DFT results

Within r2SCAN+U, CaMn4Si5O15 (P-1) (remark: the magnetic order is undecided) is found to have a net magnetic moment μ of 0.00 μB per atom.
Within DFT-r2SCAN, calciborite (calcium metaborate) is found to have a cell volume per atom of 10.3 Å³ per atom. Experiment gives CaB2O4 (Pccn) a volume of 10.35 Å³/atom (diffraction).
Within r2SCAN+rVV10, ilmenite silver bismuthate is found to have a bulk modulus B of 93 GPa.
CuMn4Ge3O12 (P1, triclinic) was studied in DFT-r2SCAN, where its cell volume per atom equals 10.2 Å³ per atom.
Within DFT-r2SCAN, NaBe2B (Fm-3m, cubic) is found to have a cell volume per atom of 9.7 Å³ per atom.
Within PBE force theorem, Cr2CCl2 (P-3m1, trigonal) (transition: Néel) is found to have a θ_CW (magnetic force theorem) of -153 K, a spin-wave bandwidth (magnetic force theorem) of 431 meV and a magnon velocity from the magnetic force theorem of 74.2 km/s.
Within r2SCAN+rVV10, Na4P2S7 (Cm) is found to have a net magnetic moment μ of 0.00 μB per atom.
Within r2SCAN+rVV10, BaCa2Br6 (C2/c, monoclinic) is found to have a cell volume per atom of 33.8 Å³ per atom.
Within DFT-HSE06, CsTlPdF6 (F-43m, cubic) is found to have a theoretical band gap of 2.40 eV.
RbClO4 (Pnma) was studied in r2SCAN+rVV10, where its theoretical minimum direct energy gap equals 6.71 eV.
BeHF (P-1, triclinic) (orbitals: Be F H) was studied in r2SCAN+rVV10, where its Be s contribution to the monolayer conduction band minimum equals 1 %, its relative Be-p weight at the conduction band edge of the isolated layer equals 94 %, its F s contribution to the monolayer conduction band minimum equals 1 %, its relative F-p weight at the conduction band edge of the isolated layer equals 1 % and its H s contribution to the monolayer conduction band minimum equals 0.0 %.
K3TaS4 (Pnma, orthorhombic) was studied in r2SCAN+rVV10, where its cell volume per atom equals 28.6 Å³ per atom. In the lab, it shows a volume of 29.71 Å³/atom (293 K, diffraction).
Rb2AgIrBr6 (I4/m, tetragonal) was studied in HSEsol, where its cell volume per atom equals 28.9 Å³ per atom.
Within DFT-r2SCAN, Ag3Sb (Pm-3m, cubic) is found to have a mass density of 9.58 g/cm3, an energy above the lowest-energy combination of other phases of 51 meV per atom, a cohesive energy of the solid of 2.74 eV atom⁻¹ and a density of states at the Fermi energy of 0.28 per eV per atom. Experiment gives Ag3Sb (phase not stated) a density of 9.88 g/cm³.
Within DFT-r2SCAN, NiAuSn2 (P-3m1, trigonal) is found to have a shear modulus of 40 GPa and an elastic modulus (E) of 108 GPa.
Rb2Ni3O4 (R-3m, rhombohedral) was studied in DFT-r2SCAN, where its net magnetic moment μ equals 0.00 μB per atom.